First-principles data

At the r²SCAN level, Ca3Ga2O6 (calcium gallium oxide) (#139) (remark: without LO-TO splitting) shows a top optical phonon of 701 cm⁻¹.
At the r²SCAN level, AgMn2InS4 (silver manganese indium sulfide) (#121) (remark: without LO-TO splitting) shows a top optical phonon of 320 cm⁻¹.
According to r²SCAN, SiO2 (#12) (remark: has imaginary modes; without LO-TO splitting) has a top optical phonon of 1269 cm⁻¹. In experiments on SiO2 (P42/mnm), the highest zone-centre phonon is 966.2 cm⁻¹ (Raman).
At the r2SCAN+U level, KFe2Mo2O10H3 (#12) (remark: has imaginary modes; without LO-TO splitting) shows a top optical phonon of 3561 cm⁻¹.